Simulation summary

Calculations on CaCs2I6Sc (space group P-6m2, #187) with r2SCAN yield a total magnetic moment per atom of 0.00 μ_B/atom.
Calculations on Fe3O12SnSr4 (space group Im-3, #204) with PBE yield an E_f of -1.99 eV per atom.
Calculations on As6Ba3Fe8Ge2 (space group Amm2, #38) with PBE yield an atomic volume of 21.4 Å^3/atom.
With r2SCAN with independent particles and HSE06's gap, we obtain for B2ClLaO4 (space group C2, #5) (gap: HSE06, wavelength: 589, thickness: 500) an ε∞ (IPA) of 3.06.
Calculations on Fe4H3Pd3 (space group R3, #146) with r2SCAN yield a ρ_calc of 8.85 g/cm³, a formation energy with respect to competing phases of 101 meV/atom, an E_coh of 3.77 eV per atom and a D(EF) of 0.51 per eV per atom.
With r2SCAN, we obtain for iron(III) selenide (space group Imm2, #44) an atomic volume of 24.4 Å^3/atom.
With PBE, we obtain for yttrium monotelluride (space group P63/mmc, #194) an atomic volume of 29.4 Å^3/atom. Measurements on YTe (Fm-3m) find a volume of 28.30 Å³/atom (diffraction).
With PBE, we obtain for half-Heusler GaLiSi a shear modulus of 50 GPa and an elastic modulus of 117 GPa.
Calculations on Hf3Mn2O13Ta2 (space group C2/m, #12) with PBE yield a total magnetic moment per atom of 0.00 μ_B/atom.
With r2SCAN, we obtain for MnHfN2 (space group P4/mmm) a total magnetic moment per atom of 1.05 μ_B/atom.
Calculations on Na2VSe2 (space group P-3m1) with r2SCAN+rVV10 yield an atomic volume of 21.6 Å^3/atom.
With r2SCAN+D4, we obtain for CdZn(OH)4 (space group Cc) a ρ_calc of 4.58 g/cm³ and a formation energy with respect to competing phases of 18 meV/atom.
With PBE, we obtain for AuCd2I7 (space group I212121, #24) a ρ_calc of 1.33 g/cm³, a formation energy with respect to competing phases of 27 meV/atom and an E_coh of 1.75 eV per atom.
With HSE06, we obtain for Cs2F6InLi (space group P63mc, #186) a calculated Eg of 7.67 eV.
With r2SCAN+rVV10, we obtain for Sc2Se3 (space group Fddd) a calculated Eg of 0.89 eV. In the lab, it shows a band gap of 2.13 eV.
Calculations on corundum-type cobalt(III) oxide with PBEsol, harmonic yield a lowest non-acoustic phonon frequency at Γ using the PBEsol functional (negative values denote imaginary modes) of 268 1/cm, a highest Γ-point phonon frequency without LO-TO splitting (PBEsol) of 673 1/cm, a lowest phonon frequency at cell-doubling q-points (PBEsol, negative if imaginary) of 172 1/cm, a largest imaginary phonon frequency from PBEsol (shown as negative, 0 if none) of 0 1/cm, a highest phonon frequency calculated with PBEsol of 673 1/cm and a ⟨ωph⟩ from PBEsol of 460 1/cm.
With HSE06, we obtain for gold(III) oxide (space group Fdd2, #43) an E_f of 0.07 eV per atom. Measurements on it find a formation enthalpy of -12.98 kJ/mol (298 K).
With PBE, we obtain for C2Cr3N (space group R-3m, #166) an atomic volume of 8.2 Å^3/atom.
With r2SCAN, we obtain for ArO6Si3 (space group I41/amd, #141) an E_f of -2.67 eV per atom.
With r2SCAN, we obtain for LiScO2 (space group I41/amd) an E_f of -3.25 eV per atom.
With r2SCAN+rVV10, we obtain for antimony sulfochloride (space group Pnma, #62) an atomic volume of 25.3 Å^3/atom.
Calculations on LiLuSi (space group P-62m, #189) with r2SCAN yield a total magnetic moment per atom of 0.00 μ_B/atom.
Calculations on F6FeNiRb (space group Imma, #74) with r2SCAN+U yield a ρ_calc of 3.81 g/cm³ and a formation energy with respect to competing phases of 3 meV/atom.
With r2SCAN, we obtain for Ge2Rh2Y (space group I4/mmm, #139) an E_f of -0.96 eV per atom.
With r2SCAN, we obtain for Mn2RhGe (space group F-43m) a ρ_calc of 8.48 g/cm³, a formation energy with respect to competing phases of 72 meV/atom, an E_coh of 4.29 eV per atom and a D(EF) of 0.41 per eV per atom.
Calculations on lithium borohydride (space group Cc, #9) with r2SCAN yield a ρ_calc of 0.73 g/cm³ and an E_coh of 3.21 eV per atom. Experimentally, LiBH4 (Pnma) has a density of 0.68 g/cm³.
With r2SCAN+U, we obtain for Co2O7Sr4 (space group C2/m, #12) a calculated Eg of 1.09 eV.
With r2SCAN, we obtain for half-Heusler BiNiSc a calculated Eg of 0.26 eV.
Calculations on AlCrLi2O4 (space group P2/m, #10) (u: 6.0, double counting: following, kelvin: 600) with PBEsol+DMFT at 600 K with U = 6 eV, paramagnetic yield a DMFT-calculated electronic gap of the paramagnet of 2.8 eV, a max. long-lived local moment mz (DMFT, PM phase) of 2.9 Bohr magnetons and a largest instantaneous local magnetic moment along one axis from DMFT of 3.05 Bohr magnetons.
Calculations on chromium germanium telluride (space group R-3, #148) with r2SCAN+rVV10 fit to orders, mean field yield a Curie temperature TC in the mean-field approximation (energy-mapping method) of 224 K.
Calculations on AlF6LiRb2 (space group Fm-3m, #225) with an optimally tuned hybrid (PBE-based) yield a SR exact-exchange weight from optimal tuning of 45.3 % and a quadratic spread of the Wannier function used to tune the functional of 0.86 Å².
With r2SCAN, we obtain for In2Y (space group P63/mmc, #194) a bulk modulus of 62 GPa.